Calculated properties

formula, space group, case, theory, remark, result, experiment
In4TeSe2S, #160, "neutral sulfur vacancy (V_S), 32 atoms per supercell, pure elements as reference", PBE+D3, doubtful: it includes the strain energy of another functional's geometry, formation energy 2.69 eV, -
GaAlO3, Cm, "neutral Ga vacancy (6-fold site), 30-atom cell", DFT (PBEsol), -, average outward relaxation of the first-neighbor shell around the defect 0.191 Å; largest displacement of a host atom 0.400 Å, -
CaHfO2F2, R3m, "(11-20) surface, 5.5 Å film", DFT (PBEsol), -, electron affinity χ 2.62 eV, -
AlGa2ScN4, #156, "neutral antisite gallium on the scandium sublattice (Ga_Sc), 32-atom supercell", DFT (PBE), -, average outward relaxation of the first-neighbor shell around the defect -0.080 Å; largest displacement of a host atom 0.095 Å, -
iron, #225, -, DFT (PBEsol), -, V/N 9.8 Å³ per atom, "Fe (Im-3m): volume 11.64 Å³/atom (10 K, diffraction)"
TiPtS2Se2, P-3m1, "Fe substituting for Pt, 1 in 4", vdW-DF-C09, doubtful: it includes the strain energy of another functional's geometry, energy of substitution 0.14 eV, -
hexagonal perovskite cesium magnesium chloride(11-20) surface, -, film thickness 11.2 Å, PET-OMat-S (machine-learned potential), -, surface energy σ 0.14 J/m2, -
SnSSe, #8, "nanosheet, 2 layers thick", r2SCAN+D3(BJ), -, computed energy gap 1.15 eV, "SnSSe (alloy, P-3m1): band gap 1.59 eV (nanostructure, diffuse reflectance)"
Cs2SnI6, Fm-3m, "neutral Sn-on-I antisite, 36-atom cell, from the pure elements", DFT (PBEsol), -, formation energy 0.71 eV, -
ordered SnS1.5Se0.5, #46, "neutral selenium interstitial (Se_i), 24-atom supercell", DFT (PBE), -, largest displacement of a host atom 1.370 Å, -
Sr3Zn6As2PSb3, P31m, -, revPBE, -, V/N 26.1 Å³ per atom, -
gold, -, "thin film exposing the (111) face, thickness: approx. 12 Å", r2SCAN meta-GGA, -, E_vac − EF 5.16 eV, -